DFT results

S (elemental sulfur) [P3₂21] by HSE06 → theoretical band gap 2.8 eV; vs experimental value: S (Fddd): band gap = 2.6 eV (300 K)
beta-NaFeO2-type LISe, (010) surface plane, d_slab = 8.6 Å by PET-OMAD-S+D3(BJ) (machine-learned potential) → surface energy 0.6 J/m2
TiNiSi [F-43m] by PBEsol → theoretical band gap 0.8 eV
RuIrO₄ [P-42₁m] by MACE-MPA-0 (machine-learned potential) → energy of formation -1.1 eV/atom
Si (elemental silicon), (110) surface plane, slab thickness 15.4 Å, H-passivated by optB88-vdW → theoretical smallest direct gap 1.019 eV; vs experimental value: bulk Si (diamond, Fd-3m): smallest direct gap = 3.4 eV (approximate)
2H-zinc monoselenide, (10-10) surface plane, d_slab = 3.4 Å by HSE06@PBE → ionization energy 6.4 eV; vs experimental value: ZnSe (F-43m): ionisation energy = 6.7 eV (approximate value)
Sn2Pb2Si4C5Ge3 [Pm] by optB86b-vdW → theoretical band gap 0.0 eV
WMo3S8 [Cm] by PBE+D3(BJ) → volume 17 Å³/atom
Ga₄Bi₃Sb [I4mm], Ge substitutional on Bi (Ge_Bi) (site 2 of 2), site fraction 1/12 by optB86b-vdW (remark: doubtful: it includes the strain energy of another functional's geometry) → substitution energy 0.4 eV
Mg4Se3Te [Cm], (010) surface, 6.5 Å film by PBEsol → electron affinity 3.3 eV
CoCuSi₂ [Pmc2₁] by PBEsol → density of states within about 0.2 eV of the Fermi level 0.298 states/eV per atom
In [P63/mmc], (0001) surface, 8.1 Å film by PBEsol → work function 4.0 eV; vs experimental value: In (phase not stated): work function = 4.12 eV (polycrystal or average over low-index faces)
θ-aluminium oxide, (100) surface plane, d_slab = 5.7 Å by revPBE+D3(BJ) (remark: doubtful: it includes the strain energy of another functional's geometry) → surface energy 1.1 J/m2; vs experimental value: Al2O3 (phase not stated): mean surface energy = 0.905 J/m² (polycrystal)
W₄CrMoN₆ [P1] by PBEsol → net moment 0.2 μB/atom
AgCuIn4 [I422], (100) surface, 6.8 Å film by AM05 (remark: doubtful: it includes the strain energy of another functional's geometry) → surface energy 0.7 J/m2
PdNiAlBi [Pmn21], (100) surface, 4.2 Å film by PBE → work function 4.3 eV
WMo [Cmmm] by PBEsol → energy of formation 0.0 eV/atom
TiAl (titanium monoaluminide) [P-6m2] by r2SCAN → density of states within about 0.2 eV of the Fermi level 1.164 states/eV per atom, mean Fermi velocity 3.163 10⁵ m/s
Hf₄TiS₁₀ [P-1], neutral H interstitial defect (Hᵢ), 30-atom supercell by PBE+D3(BJ) (remark: doubtful) → net spin moment of the cell 0.108 μB, largest spin moment on one atom 0.030 μB
CsRbSnCl₆ [F-43m] by PBEsol → bulk modulus 12 GPa
InGa₃Te₂Se₂ [P3m1], neutral Ga on the Te site (Ga_Te) (next to 3 Ga), relative to the pure elements, supercell of 32 atoms by LDA (remark: doubtful: it includes the strain energy of another functional's geometry) → defect formation energy 2.1 eV
InCuGa₂O₄ [P-6m2], Cd substitutional on Ga (Cd_Ga), site fraction 1/8 by PBEsol → lattice constant a 3.039 Å, lattice constant c 12.20 Å, mean distance from the doped site to its 6 nearest neighbours 2.200 Å, change in volume per atom 3.288 %
face-centered cubic lanthanum metal, substitutional Cd impurity (Cd_La), site fraction 1/27 by WC → density of states within about 0.4 eV of the Fermi level 1.641 states/eV per atom
KTaO₃ (potassium tantalum oxide) [R-3] by PBE → volume 16 Å³/atom; vs experimental value: KTaO3 (Pm-3m): volume = 12.69 Å³/atom (298 K, diffraction)